TiNb intermetallic in P4/nmm, No. 129 was studied in OFR2, where its theoretical energy gap equals 0.00 eV. CuAu₃Ag₆ intermetallic in C2, No. 5 was studied in GAM, where its theoretical energy gap equals 0.00 eV. Within TASK, the (110) face of CrMnCoSi (chromium manganese cobalt silicide) in F-43m, No. 216 (t_film = 7.9 Å) is found to have a theoretical energy gap of 0.00 eV. WMoSTe2Se in Pm was studied in DSH, where its theoretical energy gap equals 1.41 eV. Within B1WC, wurtzite-stannite Ag₂HgSnS₄ is found to have a theoretical energy gap of 0.98 eV. In experiments on it, the band gap is 1.32 eV (wurtzite-stannite). The (100) face of RhNi₄Cu₄ intermetallic in I4/mmm, No. 139 (t_film = 7.6 Å) was studied in DFT-HSE06, where its theoretical energy gap equals 0.00 eV. LuClBr₂ in C2/m, No. 12 was studied in LAK, where its theoretical energy gap equals 4.66 eV. YNbIr₂Sb₂ (yttrium niobium iridium antimonide) in Pmn2₁, No. 31 was studied in sX-LDA, where its theoretical energy gap equals 0.87 eV. The (010) face of Pd₃Au₄Cu intermetallic in C2/m, No. 12 (t_film = 10.0 Å) was studied in DFT-r2SCAN, where its theoretical energy gap equals 0.00 eV. The (100) surface of Mn5ZnGa2 in I4/mmm (5.6 Å film) was studied in DFT-HSE06, where its theoretical energy gap equals 0.00 eV. Within DFT-HSE06, a (110)-oriented Heusler ScPd₂Sn surface (t_film = 11.5 Å) is found to have a theoretical energy gap of 0.00 eV. Experiment gives bulk ScPd2Sn (Fm-3m) a band gap of 0 eV (a metal, no gap). ordered InP₀.₈As₀.₂ in R-3m, No. 166 was studied in DFT-r2SCAN, where its theoretical energy gap equals 0.00 eV.